Calculated properties

CrZn₂La₂O₇ in No. 113 was studied in PBE+U, where its volume equals 14.6 Å³ per atom.
AlBe in No. 187 (external pressure of 8 GPa) was studied in LAK, where its volume equals 11.8 Å³ per atom.
Si₇C₆Ge in No. 160 was studied in GFN1-xTB (tight binding), where its volume equals 13.1 Å³ per atom.
Within LDA, antifluorite Na2Se in Fm-3m (-2% uniaxial strain along [001]) is found to have a volume of 24.4 Å³ per atom. As measured, unstrained Na2Se (Fm-3m) has a volume of 26.31 Å³/atom (diffraction).
Within EAM (force field), Ni₂PtFe in No. 47 (ε_biax = -1.2% in the (001) plane) is found to have a volume of 11.4 Å³ per atom.
Within MACE-MPA-0 (machine-learned potential), NbZrPb₂O₆ in No. 99 is found to have a volume of 14.9 Å³ per atom.
orthorhombic TiCaO₃ (+0.5% [001] uniaxial strain) was studied in PET-MAD-S 1.6 (machine-learned potential), where its volume equals 11.2 Å³ per atom. Experiment gives unstrained TiCaO3 (Pnma) a volume of 11.17 Å³/atom (298 K, diffraction).
Within SevenNet-0 (machine-learned potential), Na4Cl3Br in P4/mmm is found to have a volume of 22.3 Å³ per atom.
Al₁₀TaW in No. 149 was studied in r²SCAN, where its volume equals 15.5 Å³ per atom.
Within PBE, RbKHgO2 in I4mm (-2.4% uniaxial strain along [001]) is found to have a volume of 24.2 Å³ per atom.
Within PBE, MoGeSi in No. 63 (ε_biax = +1% in the (010) plane) is found to have a volume of 14.7 Å³ per atom.
Within RPBE, In2PAs in P-4m2 (+4.5% uniaxial strain along [001]) is found to have a volume of 29.1 Å³ per atom.
Within MACE-MPA-0 (machine-learned potential), LuLaO₃ in No. 167 (external pressure of 4 GPa) is found to have a volume of 14.3 Å³ per atom.
FeCo₃ in No. 221 was studied in WC, where its volume equals 10.7 Å³ per atom.
Within MACE-MPA-0 (machine-learned potential), NbVBa₂O₆ in No. 123 (-0.75% [001] uniaxial strain) is found to have a volume of 14.0 Å³ per atom.
C₅Si₇ in No. 156 (external pressure of 6 GPa) was studied in MEAM (force field), where its volume equals 11.3 Å³ per atom.
Within PET-OMat-S (machine-learned potential), CoPtW₆ in No. 200 is found to have a volume of 15.5 Å³ per atom.
Within MACE-MPA-0 (machine-learned potential), Ta₂CoO₆ in No. 136 (-0.75% [100] uniaxial strain) is found to have a volume of 11.8 Å³ per atom. Measurements on unstrained Ta2CoO6 (P42/mnm) find a volume of 11.43 Å³/atom (diffraction).
Within PBE, RuSrO₃ in No. 140 (+1% [110] uniaxial strain) is found to have a volume of 12.5 Å³ per atom. Experiment gives unstrained RuSrO3 (Pnma) a volume of 12.08 Å³/atom (diffraction).
MoWS₄ in No. 187 (external pressure of 1 GPa) was studied in SevenNet-0+D3(BJ) (machine-learned potential), where its volume equals 16.9 Å³ per atom.
CoAg2Al5 in P-3m1 (+0.8% uniaxial strain along [0001]) was studied in PET-OMat-S (machine-learned potential), where its volume equals 15.7 Å³ per atom.
Cd2AsBr in P-6m2 was studied in PBEsol, where its volume equals 24.6 Å³ per atom.
Within PET-MAD-S 1.6 (machine-learned potential), HgSiN₂ in No. 166 (external pressure of 2.5 GPa) is found to have a volume of 10.5 Å³ per atom.
2H-SiC was studied in PBEsol, where its volume equals 10.3 Å³ per atom. In the lab, SiC (P63mc) shows a volume of 10.34 Å³/atom (diffraction).